Formula	Space group	System	observed	Theory	Result
potassium sodium thallium fluoride (K2NaTlF6)	#225	-	-	DFT (r2SCAN)	computed Eg 4.42 eV
thallium lanthanum selenide (TlLaSe2)	#166	-	-	r²SCAN+rVV10	ΔEf -1.65 eV per atom
LiAgMg2F6	Immm	-	-	DFT (r2SCAN)	magnetic moment 0.00 μB per atom
potassium nickel oxide (K2NiO2)	#139	-	-	DFT (r2SCAN)	maximum local magnetic moment 1.29 μ_B; μ_0M_s 0.00 T; lowest energy among non-FM spin configurations, referenced to FM -8 meV per magnetic atom
BrGaMgSe2	#186	-	-	a learned potential, harmonic, on a structure that the potential relaxed and DFT didn't	lowest Γ-point optical phonon frequency from a machine-learned potential (negative if imaginary) 18 1/cm; ω_max(Γ) (MLIP, no LO-TO splitting) 349 1/cm; minimum phonon frequency over cell-doubling q-points with a machine-learned interatomic potential (negative values denote imaginary frequencies) 12 1/cm; largest imaginary phonon frequency from a machine-learning potential (given as negative, 0 if none) 0 1/cm; maximum phonon frequency (machine-learning potential) 350 1/cm; mean phonon frequency ⟨ω⟩ (MLIP) 165 1/cm
potassium hexafluoroantimonate	#163	-	-	DFT (r2SCAN)	V/N 18.6 Å^3/atom
CaS	F-43m	-	CaS (Fm-3m): volume = 23.03 Å³/atom (diffraction)	r²SCAN+rVV10	V/N 30.7 Å^3/atom
O3-NaO2Sc	-	spin-paired calculation	-	DFT (r2SCAN)	computed minimum direct band gap 5.25 eV
defect chalcopyrite cadmium aluminum selenide	#82	-	volume = 25.20 Å³/atom (diffraction)	DFT (r2SCAN)	V/N 26.1 Å^3/atom
Lu2MoO6	I41/acd	-	-	DFT (r2SCAN)	ΔEf -3.14 eV per atom
Ba2Mn2SnAs4	P-4m2	-	-	DFT (r2SCAN)	ΔEf -0.85 eV per atom
manganese vanadium oxide (MnVO3)	#33	-	-	DFT (r2SCAN)	V/N 10.8 Å^3/atom
Rb3Ni2Br7	I4/mmm	-	-	DFT (r2SCAN)	computed Eg 1.59 eV
lead iodide	#14	-	PbI2 (P-3m1): band gap = 2.3 eV	DFT-PBE	computed minimum direct band gap 2.24 eV
BaF6Se	#166	-	-	r²SCAN+rVV10	V/N 14.6 Å^3/atom
Ba2Cd3Al	Pmc21	-	-	r²SCAN+rVV10	energy relative to the most stable decomposition products 25 meV per atom; density of states at the Fermi energy 0.74 per eV per atom
barium scandium oxide (BaSc2O4)	#11	-	-	DFT-PBE	magnetic moment 0.00 μB per atom
Zr-Au compound ZrAu	#221	-	-	DFT-PBE	mass density 11.86 g cm⁻³; energy relative to the most stable decomposition products 85 meV per atom; cohesive energy of the solid 5.10 eV per atom; density of states at the Fermi energy 1.44 per eV per atom
Mg2VO3	Imm2	-	-	DFT (r2SCAN)	E(lowest collinear) − E(noncollinear) 14.1 meV per magnetic atom; non-collinear energy gain ΔE at fixed cell and atomic positions 7.2 meV per magnetic atom; noncoplanar energy gain ΔE vs. the lowest collinear or coplanar spin arrangement 0.0 meV per magnetic atom; energy gain of the lowest magnetic state found (collinear or noncollinear) over the trial's own order 14.1 meV per magnetic atom; angle between the nearest non-collinear spins 133 deg; net magnetic moment per magnetic atom with unconstrained spin directions 0.15 μ_B
cesium silver telluride (Cs3AgTe)	#194	-	-	r²SCAN+rVV10	V/N 62.3 Å^3/atom
Bi4ClO8Ta	#123	-	-	DFT (r2SCAN)	magnetic moment 0.00 μB per atom
Y-Os-Ga compound YOsGa	#62	-	-	DFT (r2SCAN)	mass density 10.16 g cm⁻³; cohesive energy of the solid 5.45 eV per atom; density of states at the Fermi energy 0.67 per eV per atom
sodium silver oxide (NaAgO2)	#12	-	-	DFT (r2SCAN)	mass density 5.24 g cm⁻³; energy relative to the most stable decomposition products 23 meV per atom; cohesive energy of the solid 3.20 eV per atom
BaAg2Hg2S4	P4/nbm	-	-	hybrid DFT (HSE06)	computed Eg 2.33 eV
Co-In compound Co18In	#148	-	-	DFT (r2SCAN)	magnetic moment 1.71 μB per atom
calcium magnesium oxide (Ca3MgO4)	#12	spin-paired calculation	-	r²SCAN+U	mass density 3.38 g cm⁻³
lithium manganese chloride (LiMnCl3)	#1	-	-	DFT (r2SCAN)	mass density 2.74 g cm⁻³; energy relative to the most stable decomposition products 16 meV per atom; cohesive energy of the solid 3.53 eV per atom
aluminum chromium vanadium oxide (AlCr2VO6)	#146	-	-	r²SCAN+U	bulk elastic modulus 236 GPa
cobalt beryllium boride (CoBeB)	#62	-	-	DFT (r2SCAN)	V/N 8.1 Å^3/atom
Mg-Pd-Cu-Au compound MgPdCuAu	#129	-	-	DFT (r2SCAN)	mass density 10.80 g cm⁻³; cohesive energy of the solid 3.68 eV per atom; density of states at the Fermi energy 0.265 per eV per atom
AsBa2NaTe	#129	-	-	r²SCAN+rVV10	mass density 4.72 g cm⁻³; cohesive energy of the solid 3.67 eV per atom
BLi4N5	#65	-	-	DFT (r2SCAN)	ΔEf -0.60 eV per atom